When tetragonal BaSrTi2O6 (BST50) (P4/mmm) is calculated with r2SCAN, the formation energy is -3.4 eV/atom.

When monoclinic Ge4As2BrI (Cm) is calculated with PBE, the calculated band gap is 0.0 eV.

We ran r2SCAN on tetragonal NiCuAl2 (P4mm) (lattice fixed to that of PtCuAl2) and found that its mean distance to the nearest neighbour is 2.550 Å and its mean distance from the Ni site to its 12 nearest neighbours is 2.627 Å.

When Sr2TiSnO6 (Fm-3m) (on the lattice of Ba2TiSnO6) is calculated with PBE (remark: doubtful), the hole mass (harmonic mean over directions) is 1.167 m_e.

We ran AM05 on a 2D sheet of MoTe2 (molybdenum ditelluride) and found that its ionization energy is 4.9 eV.

We ran MACE-MPA-0 (machine-learned potential) on α-molybdenum diboride (P6/mmm) and found that its lowest optical phonon at the zone centre (negative if imaginary) is 332.1 cm⁻¹.

Experimentally, InN (F-43m) has a highest zone-centre phonon of 457 cm⁻¹ (film, Raman scattering). We ran PBE on wurtzite indium nitride (P63mc) (remark: without LO-TO splitting) and found that its highest zone-center phonon frequency is 538 cm-1.

Experimentally, ZrTiO4 (alloy, Pbcn) has a highest zone-centre phonon of 799 cm⁻¹ (Raman spectroscopy). When ZrTiO4 (I-4m2) is calculated with LDA (remark: without LO-TO splitting), the highest zone-center phonon frequency is 682 cm-1.

When HfSi3O8 (P3m1) is calculated with PBEsol, the volume is 20 Å³/atom.

When rhombohedral In2Ga2AsSb3 (R3m) is calculated with PBE+D3(BJ), the volume is 31 Å³/atom.

When Janus SnSSe (P3m1) (+2.4% uniaxial strain along [11-20]) is calculated with PBE+D3(BJ), the lowest optical phonon at the zone centre (negative if imaginary) is 139.3 cm⁻¹.

Experimentally, Al2O3 (R-3c) has a volume of 8.47 Å³/atom (diffraction). When α-alumina is calculated with vdW-DF, the volume is 9 Å³/atom.

We ran MACE-MPA-0 (machine-learned potential) on hexagonal MoW6Co (P-6m2) and found that its formation energy is 0.4 eV/atom.

When trigonal Zn4S3Se (P3m1) (uniaxial [0001] strain of +2%) is calculated with GLLB-SC, the hole mass (harmonic mean over directions) is 0.425 m_e.

When gamma-titanium monohydride (P42/mmc) is calculated with PET-OMAD-S (machine-learned potential), the lowest optical phonon at the zone centre (negative if imaginary) is 197.5 cm⁻¹.

We ran PBEsol on hexagonal NaO (sodium peroxide) (P-62m) and found that its lowest optical phonon at the zone centre (negative if imaginary) is 148.3 cm⁻¹, its mean electronic relative permittivity is 2.506, its long-wavelength refractive index (mean over directions) is 1.583 and its birefringence (extraordinary less ordinary index) is 0.136.

We ran LDA on hexagonal VMoN2 (P63/mmc) and found that its density is 8.076 g/cm³, its mean distance to the nearest neighbour is 2.081 Å, its lattice constant a is 2.780 Å, its lattice constant c is 10.75 Å and its mean distance from the V site to its 6 nearest neighbours is 2.069 Å.

We ran r2SCAN on hexagonal Cu3Sn (P-6m2) and found that its density of states within about 0.2 eV of the Fermi level is 0.364 states/eV per atom.

When monoclinic HfWMo2N4 (P2/m) is calculated with PBE, the density of states within about 0.2 eV of the Fermi level is 0.447 states/eV per atom.

When hexagonal ScMn3ZnO8 (P63mc) is calculated with PBE+U, the net magnetic moment is 0.8 μB/atom.

When cubic AgI (silver iodide) (F-43m) (biaxially strained by +3% in the (001) plane) is calculated with PBE, the lowest optical phonon at the zone centre (negative if imaginary) is 81.56 cm⁻¹.

When tetragonal CaPbZr2O6 (P4/mmm) is calculated with MACE-MPA-0 (machine-learned potential) (remark: without LO-TO splitting), the highest zone-center phonon frequency is 774 cm-1.

We ran MACE-MPA-0 (machine-learned potential) on trigonal HfZrN2 (P3m1) and found that its volume is 12 Å³/atom.

We ran r²SCAN+rVV10 on tetragonal Fe2CoPd (P4/mmm) and found that its net magnetic moment is 2.0 μB/atom.